How well do first-principles methods describe Zn2(SeO3)Cl2 (Pccn)?

Density. Calculations give 3.78 g/cm³ with r²SCAN+rVV10 and 3.74 g/cm³ with r²SCAN+D4. In the lab it is 3.64 g/cm³ (α, orthorhombic, X-ray density).

Volume. Calculations give 18.04 Å³/atom with r²SCAN+rVV10 and 18.25 Å³/atom with r²SCAN+D4. Measurements give 18.69 Å³/atom (diffraction).